Computed values

CoZn3Fe8O16 (space group #115) was studied in PBE+U, where its heat of formation equals -1.72 eV atom⁻¹.
Ba2SnTiO6 (space group #38) was studied in SevenNet-0 (machine-learned potential), where its heat of formation equals -2.69 eV atom⁻¹.
Within SevenNet-l3i5 (machine-learned potential), ordered In0.5Ga0.5AlO3 (space group #146) is found to have a heat of formation of -2.31 eV atom⁻¹.
KNaH2Te2 (space group Pm) was studied in DFT (PBE), where its heat of formation equals -0.42 eV atom⁻¹.
Within DFT (PBEsol), ordered Ba0.5Sr0.5Hf0.5Zr0.5O3 (space group #47) is found to have a heat of formation of -3.38 eV atom⁻¹.
Ru7Pt3 (space group #38) was studied in PET-MAD-S 1.6 (machine-learned potential), where its heat of formation equals 0.04 eV atom⁻¹.
Rb2SeCl3I3 (space group #160) was studied in DFT (PBE) (remark: doubtful: it includes the strain energy of another functional's geometry), where its heat of formation equals -1.21 eV atom⁻¹.
GeTe (space group P63mc) was studied in PET-OMat-S (machine-learned potential) (remark: doubtful: it includes the strain energy of another functional's geometry), where its heat of formation equals 0.02 eV atom⁻¹. In experiments on GeTe (R3m), the formation enthalpy is -49.6 kJ/mol (at 298 K).
Within optB88-vdW, NbSnS4 (space group #164) is found to have a heat of formation of -0.80 eV atom⁻¹.
Sn2Ga2Te5 (space group #164) was studied in DFT-LDA (remark: doubtful: it includes the strain energy of another functional's geometry), where its heat of formation equals -0.19 eV atom⁻¹.
Within TPSS, Ni2GaSb (space group #31) (remark: doubtful: it includes the strain energy of another functional's geometry) is found to have a heat of formation of -0.26 eV atom⁻¹.
La2Co3Ni9P7 (space group #174) was studied in DFT (PBE), where its heat of formation equals -0.72 eV atom⁻¹.
ScYO3 (space group #155) was studied in DFT-LDA (remark: doubtful: it includes the strain energy of another functional's geometry), where its heat of formation equals -3.90 eV atom⁻¹.
LiAsO2 (space group #166) was studied in DFT (PBE), where its heat of formation equals -1.17 eV atom⁻¹.
Within PBE+U, Cs2CuCrF6 (space group #139) is found to have a heat of formation of -2.72 eV atom⁻¹.
Co3RhAl4 (space group #229) was studied in DFT (PBE), where its heat of formation equals -0.70 eV atom⁻¹.
Within rev-vdW-DF2, ordered Hf0.5Zr0.5S2 (space group #1) (remark: doubtful: it relaxed to a cell whose proportions differ from the given one's by over 8%) is found to have a heat of formation of -1.72 eV atom⁻¹.
RbCaV3O9 (space group #188) was studied in PBE+U, where its heat of formation equals -2.60 eV atom⁻¹.
Li2SnO2 (space group #164) was studied in DFT (PBEsol), where its heat of formation equals -1.46 eV atom⁻¹.
Within MACE-MPA-0+D3(BJ) (machine-learned potential), La2Si3O9 (space group P63/m) is found to have a heat of formation of -3.33 eV atom⁻¹.
SnGeSSe (space group R3m) was studied in r2SCAN meta-GGA, where its heat of formation equals -0.28 eV atom⁻¹.
Ag12Sn3Sb (space group Pmm2) was studied in DFT (PBEsol), where its heat of formation equals -0.03 eV atom⁻¹.
ordered W0.5Mo0.5S0.25Se1.75 (space group #156) was studied in DFT-LDA, where its heat of formation equals -0.67 eV atom⁻¹.
AgCu2Sn (space group #216) was studied in revTPSS (remark: doubtful: it includes the strain energy of another functional's geometry), where its heat of formation equals 0.07 eV atom⁻¹.